First-principles data

Pb₃ZrSn₂O₉ in Pmm2 by r2SCAN => ΔH_f -1.95 eV atom⁻¹
FePtNi₂ in Pmm2 by SevenNet-0 (machine-learned potential) => ΔH_f -0.06 eV atom⁻¹
VN in P6₃/mmc, atoms initially in the NiAs-type arrangement by PET-OMat-S (machine-learned potential) => ΔH_f -1.10 eV atom⁻¹; vs measured: VN (Fm-3m): formation enthalpy -220 kJ/mol
MoCo₂ in Fd3̄m by PBEsol => ΔH_f 0.00 eV atom⁻¹
MoPF in P6̄m2 by rev-vdW-DF2 => ΔH_f -0.65 eV atom⁻¹
HgV₂S₄ in Fd3̄m by LDA (remark: doubtful: it includes the strain energy of another functional's geometry) => ΔH_f -0.75 eV atom⁻¹
Hf2SiGe in Pmma by PBEsol => ΔH_f -0.51 eV atom⁻¹
Mn₆Ag₃O₁₃ in C2/m by PBE+U => ΔH_f -1.45 eV atom⁻¹
Ge₅Si in P6̄2m by MACE-MPA-0 (machine-learned potential) => ΔH_f 0.01 eV atom⁻¹
Pb₂SnTiO₆ in P4mm by r2SCAN (remark: doubtful: it includes the strain energy of another functional's geometry) => ΔH_f -2.10 eV atom⁻¹
ordered In₀.₇₅Al₀.₁₂₅Ga₀.₁₂₅P in Amm2 by PBE => ΔH_f -0.01 eV atom⁻¹
VReS₃Se in P3m1 by LDA (remark: doubtful: it includes the strain energy of another functional's geometry) => ΔH_f -0.71 eV atom⁻¹
KZn₂ in Fd3̄m by r2SCAN => ΔH_f 0.16 eV atom⁻¹
GaIn3O6 in R3 by LDA => ΔH_f -1.92 eV atom⁻¹
Li2CoNiO4 in Imma by PBE+U => ΔH_f -1.65 eV atom⁻¹
ordered Cd₀.₇₅Hg₀.₂₅S₀.₂₅Te₀.₇₅ in Pm by revPBE+D3(BJ) (remark: doubtful: it includes the strain energy of another functional's geometry) => ΔH_f -0.26 eV atom⁻¹
PbSrTi₂O₆ in Fm3̄m by PBEsol => ΔH_f -2.96 eV atom⁻¹
B2 AuCd by PET-MAD-S 1.6 (machine-learned potential) => ΔH_f -0.20 eV atom⁻¹; vs measured: formation enthalpy -37.8 kJ/mol
Rb₂VAs in P2₁2₁2₁ by PBE => ΔH_f 0.12 eV atom⁻¹
ordered VS₁.₅Se₀.₅, two-dimensional structure by LDA (remark: doubtful) => ΔH_f -0.93 eV atom⁻¹
TaMo₃Se₅Te₃ in Pm by PBE+D3(BJ) => ΔH_f -0.53 eV atom⁻¹
Na₃Zr₃In₂C₂ in P4̄m2 by r2SCAN => ΔH_f -0.01 eV atom⁻¹
NaCl-type CdTe by PBE+D3(BJ) (remark: doubtful: it includes the strain energy of another functional's geometry) => ΔH_f -0.26 eV atom⁻¹; vs measured: CdTe (F-43m): formation enthalpy -0.479 eV/atom (single crystal, 298 K)
Cs₂AgCr₃F₁₂ in R3̄m by PBE+U => ΔH_f -2.91 eV atom⁻¹